crystal, symmetry, system, theory, remark, result, expt.
Zr6IrBi2, "P-62m, No. 189", -, PET-OMat-S (machine-learned potential), -, bulk modulus 104 GPa, -
In5Ga2P5As2, "Cm, No. 8", "neutral Ga-on-In antisite defect (site 3 of 5), supercell size: 42 atoms", DFT (r2SCAN), -, mean outward shift of the defect site's first shell of neighbours -0.141 Å; largest shift of a host atom 0.147 Å, -
Sc10SbAs7Se2, "Pm, No. 6", -, hybrid DFT (HSE06), -, formation energy -1.6 eV per atom, -
Cs2SnCl4I2, "I4/mmm, No. 139", -, M06-SX, -, electron effective mass 0.43 electron masses, -
Mn4Co8Zn3In, "Pm-3m, No. 221", -, DFT-PBEsol, -, formation energy 0.0 eV per atom, -
In2GaAlS6, C2/c, -, PET-OMAD-S (machine-learned potential), -, formation energy -0.7 eV per atom, -
Ti2Ir2NiCuAl2, "P-4m2, No. 115", "neutral Ni-on-Al antisite defect, supercell size: 32 atoms", r²SCAN+rVV10, -, density of states within about 0.4 eV of the Fermi level 0.700 states/eV per atom, -
Pt5PdTe12, "C2/m, No. 12", "neutral Te vacancy defect (site 3 of 4), supercell size: 36 atoms", r²SCAN-L, -, density of states within about 0.4 eV of the Fermi level 0.391 states/eV per atom, -
ScZrRuAg, "P4mm, No. 99", -, DFT (r2SCAN), -, volume 19 Å³ per atom, -
Mg4Au5Al, "P4/mmm, No. 123", -, HISS, -, calculated band gap 0.0 eV, -
ScZr7 (100), "Immm, No. 71", slab thickness = 7.8 Å, r²SCAN+SOC, -, work function 3.2 eV, -
Pt7Cu, Fm-3m, -, DFT (r2SCAN), -, density of states within about 0.4 eV of the Fermi level 1.112 states/eV per atom, -
NbRuAu (100), "Cmcm, No. 63", slab thickness = 7.6 Å, vdW-DF, -, work function 3.9 eV, -
AgNCO, Cmcm, -, HSE06+D3, -, calculated widest gap near the Fermi level 3.589 eV; calculated gap between filled and empty levels 3.589 eV, optical gap = 4.0 eV (optical)
PdCu5, "Cmmm, No. 65", "Cd replacing Cu (site 1 of 3), substituted fraction x = 1/30", DFT-PBEsol, -, density of states within about 0.4 eV of the Fermi level 0.308 states/eV per atom, -
Fe4CoNi11, "P4/mmm, No. 123", -, PBEsol+DMFT, -, largest lasting moment of a d shell in the paramagnet 2.499 μB; largest instantaneous moment of a d shell 2.726 μB, -
pyrite-type iridium dioxide, -, "Br replacing O, 12.5% Br doping", DFT (r2SCAN), -, density of states within about 0.4 eV of the Fermi level 0.631 states/eV per atom, -
LuAlH5F, "I4mm, No. 107", -, DFT (r2SCAN), -, formation energy -0.8 eV per atom, -
Mo3W3Al8, Amm2, -, DFT (r2SCAN), -, volume 15 Å³ per atom, -
RbLiCl2, P4/nmm, "neutral Rb vacancy, 32-atom cell", r²SCAN+rVV10, "doubtful: the moment doesn't fit the electron count, so bands are partly filled on this k-mesh", net spin moment of the cell 0.557 μB; largest spin moment on one atom 0.047 μB, -
Ni3Sb2As2 (010), "P2_1/c, No. 14", slab thickness = 12.7 Å, HISS, -, calculated band gap 0.0 eV, -
Ag2SiS3, "P2_1/c, No. 14", -, DFT-PBEsol, -, formation energy -0.4 eV per atom, -
PdGeS, Pca21, "As substituting for Ge, 1 in 8", hybrid DFT (HSE06), -, substitution energy 0.4 eV, -
Si3C2, Imm2, -, DFT (r2SCAN), -, formation energy -0.1 eV per atom, -
CaTl2Br4, C2/m, -, hybrid DFT (HSE06), -, volume 37 Å³ per atom, -
TiWP2, P-3m1, "neutral Ti vacancy, 36-atom cell, from the pure elements", hybrid DFT (HSE06), doubtful: it includes the strain energy of another functional's geometry, formation energy 3.7 eV, -
Cu4Mg2SiGeSe8, "Amm2, No. 38", -, DFT-PBEsol, -, electron effective mass 0.07 electron masses, -
Zr3N2 (11-20), "R3m, No. 160", slab thickness = 6.4 Å, DFT (LDA), -, density of states within about 0.2 eV of the Fermi level 0.889 states/eV per atom, -
Sn2GeSi4C3, Cm, -, PET-MAD-S 1.6 (machine-learned potential), doubtful: the cell and its end members may not have kept one structure, energy of mixing from Sn3Si4C3 and Ge3Si4C3 in the Cm structure 14.51 meV/atom, -
HfSn2S6, C2/m, -, r²SCAN+D3(BJ), -, lattice constant a 13.39 Å; lattice constant b 3.641 Å; lattice constant c 8.757 Å; density 4.904 g/cm³; mean distance to the nearest neighbour 2.550 Å; β of the conventional cell 105.3 °, -
RuGeSi (001), "P4/nmm, No. 129", slab thickness = 10.7 Å, hybrid DFT (HSE06), doubtful, work function 4.7 eV, -
CaBi2O6, P-31m, "(11-20) surface, 8.3 Å film", DFT-PBEsol, -, electron affinity 6.4 eV, -